Benchmark for scheelite-type AgIO4

Volume
- calculated, LDA: 12.55 Å³/atom
- calculated, PET-OMat-S (machine-learned potential): 14.97 Å³/atom
- calculated, PBEsol: 13.55 Å³/atom
- calculated, LAK: 14.73 Å³/atom
- calculated, r2SCAN+rVV10: 13.81 Å³/atom
- calculated, r2SCAN+D4: 13.97 Å³/atom
- calculated, SevenNet-0 (machine-learned potential): 15.15 Å³/atom
- calculated, r2SCAN: 14.21 Å³/atom
- expt.: 14.51 Å³/atom (diffraction)

Lattice constant c
- calculated, PBEsol: 11.64 Å
- expt.: 12.01 Å (scheelite type)
- expt.: 12.094 Å (tetragonal)
- expt.: 12.1 Å (scheelite type)